Transverse speed of sound: calculated and measured

### fcc Cu
| source | value | notes |
|---|---|---|
| lab | 2.26 km/s | 293 K, isotropic solid |
| lab | 2325 m/s, or 2.325 km/s | 293 K |
| GGA-PBEsol | 2.516 km/s | calculated |
| DFT-LDA | 2.58 km/s | calculated |
| GGA-PBE | 2.395 km/s | calculated |

### corundum (Al2O3)
| source | value | notes |
|---|---|---|
| lab | 6.38 km/s | α-corundum structure, polycrystal, bulk density 3.974 g/cm3 |
| GGA-PBE | 6.14 km/s | calculated |
| DFT-LDA | 6.33 km/s | calculated |
| PBE+D3 | 6.23 km/s | calculated |

### w-BN (P63mc)
| source | value | notes |
|---|---|---|
| lab | 11450 m/s, or 11.45 km/s | wurtzite, orientational average, inelastic X-ray scattering |
| DFT-LDA | 10.63 km/s | calculated |
| GGA-PBE | 10.54 km/s | calculated |
| optB88-vdW | 10.56 km/s | calculated |

### Be4B (P4/nmm)
| source | value | notes |
|---|---|---|
| lab | 8.38 km/s | ceramic, contains BeO and BeB2 impurities, some porosity |
| r²SCAN | 8.99 km/s | calculated |

### KAlSi3O8 (P-1)
| source | value | notes |
|---|---|---|
| lab | 3260 m/s, or 3.26 km/s | microcline, isotropic average, natural mineral |
| r²SCAN | 3.48 km/s | calculated |
| r2SCAN, from the elastic constants | 3.48 km/s | calculated |

### gamma-CuCl
| source | value | notes |
|---|---|---|
| lab | 1.456 km/s | zincblende, Hill average from single-crystal stiffnesses, ultrasonic pulse |
| SevenNet-0 (machine-learned potential) | 1.704 km/s | calculated |
| r²SCAN | 1.47 km/s | calculated |
| DFT-LDA | 1.399 km/s | calculated |

### face-centered cubic Th
| source | value | notes |
|---|---|---|
| lab | 1.56 km/s | polycrystal, 293 K |
| r2SCAN, from the elastic constants | 1.86 km/s | calculated |
| r²SCAN | 1.86 km/s | calculated |

### Ca3AlSb3 (Pnma)
| source | value | notes |
|---|---|---|
| lab | 2.44 km/s | polycrystal, 300 K, ultrasonic |
| r2SCAN+rVV10 | 2.58 km/s | calculated |